First-principles data

We ran CHGNet 0.3.0 (machine-learned potential) on tantalum tungsten oxide (TaWO<sub>5</sub>) (space group Amm2, orthorhombic) and found that its compression modulus is 166 GPa.
When CdCuAl<sub>2</sub> intermetallic (space group P-3m1, trigonal) is calculated with PET-MAD-S 1.6 (machine-learned potential), the compression modulus is 71 GPa.
We ran MACE-MPA-0 (machine-learned potential) on vacancy-ordered double perovskite Rb<sub>2</sub>SnBr<sub>6</sub> (space group Fm-3m, cubic) and found that its compression modulus is 9 GPa. Experimentally, Rb2SnBr6 (Fm-3m) has a bulk modulus of 13.3 GPa (Brillouin scattering / ultrasonics).
When ordered Ga<sub>0.5</sub>Al<sub>0.5</sub>Bi (space group P-4m2, tetragonal) is calculated with PBEsol, the compression modulus is 43 GPa.
We ran LDA on hexagonal-diamond Ge (space group P6<sub>3</sub>/mmc, hexagonal) (initially hexagonal diamond) and found that its compression modulus is 74 GPa. Experiment gives Ge (diamond, Fd-3m) a bulk modulus of 75 GPa (300 K).
When iridium palladium silicide (IrPdSi<sub>2</sub>) (space group Pmm2, orthorhombic) is calculated with PET-OMat-S (machine-learned potential), the compression modulus is 184 GPa.
When mercury chloride (HgCl<sub>2</sub>) (space group R-3m, rhombohedral) is calculated with rev-vdW-DF2, the compression modulus is 22 GPa.
We ran PET-OMAD-S (machine-learned potential) on Ge<sub>11</sub>Si (space group Cm, monoclinic) and found that its compression modulus is 66 GPa.
We ran MACE-MPA-0 (machine-learned potential) on BiP<sub>4</sub>TaO<sub>10</sub> (space group Pc, monoclinic) and found that its compression modulus is 43 GPa.
When hafnium ruthenium titanium oxide (HfRuTi<sub>2</sub>O<sub>8</sub>) (space group C2/m, monoclinic) is calculated with MACE-MPA-0 (machine-learned potential), the compression modulus is 204 GPa.
We ran PBEsol on indium phosphide (InP) (space group R-3m, rhombohedral) and found that its compression modulus is 60 GPa. In experiments on InP (cubic, F-43m), the bulk modulus is 71 GPa.
We ran MEAM (force field) on Pd (space group Fd-3m, cubic) and found that its compression modulus is 160 GPa. Experiment gives Pd (Fm-3m) a bulk modulus of 182 GPa (293 K).
When LaB6 (space group Pm-3m) is calculated with r2SCAN, the compression modulus is 180 GPa. Measurements on it find a bulk modulus of 170 GPa (200 K, from elastic constants).
We ran PBE on HfSSe (space group R3m, rhombohedral) (remark: doubtful: differences from other cells or methods may come from unequal k-meshes, smearings or other settings) and found that its compression modulus is 40 GPa.
When ordered Sn<sub>0.5</sub>Si<sub>0.5</sub>O<sub>2</sub> (space group F-43m, cubic) is calculated with PBEsol+U, the compression modulus is 110 GPa.
When Fe<sub>2</sub>PtNi intermetallic (space group Pmmm, orthorhombic) is calculated with SevenNet-l3i5 (machine-learned potential) (remark: doubtful: it relaxed to a cell whose proportions differ from the given one's by over 8%), the compression modulus is 169 GPa.
When HfSiC<sub>2</sub> (space group P3m1, trigonal) is calculated with PET-MAD-S 1.6 (machine-learned potential), the compression modulus is 169 GPa.
We ran PBEsol on L12 Pt3Ge (space group Pm-3m) and found that its compression modulus is 240 GPa.
When TiMoC (space group P3m1) is calculated with SevenNet-0 (machine-learned potential), the compression modulus is 203 GPa.
When ordered In<sub>0.4</sub>Ga<sub>0.6</sub>N (space group C2, monoclinic) is calculated with GFN1-xTB (tight binding), the compression modulus is 91 GPa.
We ran PBE+D3(BJ) on MgBr2 (space group R-3m) (on the lattice of MgCl2) and found that its compression modulus is 55 GPa.
We ran SevenNet-0 (machine-learned potential) on sodium selenide (Na<sub>2</sub>Se) (space group P6<sub>3</sub>/mmc, hexagonal) (using the Na<sub>2</sub>S cell parameters) and found that its compression modulus is 43 GPa.
We ran SevenNet-0 (machine-learned potential) on PtNiCu<sub>2</sub> intermetallic (space group C2/m, monoclinic) and found that its compression modulus is 194 GPa.
We ran PBEsol on ordered HgS<sub>0.6</sub>Se<sub>0.4</sub> (space group I-4m2, tetragonal) (using the Cd<sub>5</sub>S<sub>3</sub>Se<sub>2</sub> cell parameters) and found that its compression modulus is 64 GPa.